DFT results

According to an optimally tuned hybrid (PBE-based), KTl2LaS3 (space group P21/m) has a tuned share of exact exchange at short range of 23.4 % and a spread of the Wannier function that it's tuned on of 6.40 Å².

According to HSE06, MgH2Te2 (space group P-3m1) has a calculated band gap of 2.91 eV.

At the PBEsol level, Mo<sub>2</sub>Si<sub>3</sub> (space group I4/mmm, #139) shows a shear modulus of 85 GPa and a Young's modulus of 226 GPa.

According to r2SCAN+U, a (10-11)-oriented Mn<sub>2</sub>Sb<sub>2</sub>O<sub>7</sub> surface (space group P3<sub>1</sub>, #144) (remark: may be polar) has a surface energy of 1.22 J/m².

According to r2SCAN, SnBiSr<sub>2</sub>O<sub>6</sub> (space group P2<sub>1</sub>/c, #14) has a density of 6.88 g/cm³, an energy above competing phases of 43 meV/atom, a cohesive energy of 4.81 eV/atom and a states at Fermi level of 0.19 per eV per atom.

According to r2SCAN+rVV10, TlAgBi2SnSe5 (space group R3m) has a shear modulus of 18 GPa and a Young's modulus of 49 GPa.

According to phonons at Γ and the response to a field (r2SCAN+rVV10), HgZn3Sb8 (space group P21) (temperature: 600, bands: hse06, carriers: holes, doping: 19) has a static permittivity, as AMSET was given it of 15.0 and a polar phonon's effective energy of 11 meV.

According to r2SCAN, Au<sub>4</sub>TiSc (space group P4/mmm, #123) has a volume of 17.6 Å³ per atom.

At the PBEsol, with HSE06's band energies level, InRhNbLi (space group F-43m, #216) (carriers: holes) shows a hole mobility from full matrix elements, along the best axis of 410 cm²/(V s), a weighted hole mobility, the mobility times the density-of-states mass to the power 3/2 of 380 cm²/(V s), a momentum relaxation time of holes of 88 fs, a size of the Seebeck coefficient with 10¹⁸ holes per cm³, by that model of 460 μV/K, an acoustic phonons' share of the holes' resistance, to the nearest 5% of 15 % and a holes' density-of-states mass on HSE06's bands of 0.95 mₑ.

At the r2SCAN level, Ca2Lu3Zn2N5 (space group I4/mmm) shows a volume of 14.2 Å³ per atom.

According to HSE06, Ag3NSeO3 (space group R3c) has a calculated band gap of 2.04 eV.

At the r2SCAN level, a (110)-oriented Ti<sub>7</sub>ScO<sub>12</sub> surface (space group Pca2<sub>1</sub>, #29) shows a work function of 3.17 eV.

As measured, Zr2CuSb3 (P-4m2) has a volume of 22.51 Å³/atom (diffraction). At the r2SCAN level, Zr2CuSb3 (space group P21/m) shows a volume of 22.6 Å³ per atom.

Experimentally, CdP2 (P43212) has a volume of 23.04 Å³/atom (diffraction). At the r2SCAN level, β-CdP<sub>2</sub> (space group P4<sub>3</sub>2<sub>1</sub>2, #96) shows a volume of 23.4 Å³ per atom.

At the phonons alone in PBEsol, at 300 K level, V<sub>2</sub>TiC<sub>3</sub> (space group P-3m1, #164) shows a mean free path of electrons at 300 K of 3.3 nm.

At the HSE06 level, Be<sub>2</sub>TeSe (space group Pna2<sub>1</sub>, #33) shows a net moment of 0.00 μB per atom.